First-principles data

W$_{2}$Pt$_{3}$ [No. 139] was studied in HSE06, where its formation energy from the elements equals -0.27 eV atom⁻¹. Within LDA, Rb$_{3}$Br$_{2}$Cl [No. 63] (remark: doubtful: it includes the strain energy of another functional's geometry) is found to have a formation energy from the elements of -1.99 eV atom⁻¹. Measurements on AgInTe2 (I-42d) find a volume of 33.02 Å³/atom (diffraction). AgInTe$_{2}$ (silver indium telluride) [No. 115] was studied in GGA-PBEsol, where its cell volume per atom equals 33.0 Å^3/atom. VGeO$_{4}$ [No. 82] (-1% axial strain in the [001] direction) was studied in HISS, where its highest spin moment of any atom equals 0.799 Bohr magnetons, its energy difference ΔE with respect to the unstrained lattice equals 0.293 meV/atom and its axial stress under uniaxial loading (tensile positive) equals -0.483 GPa.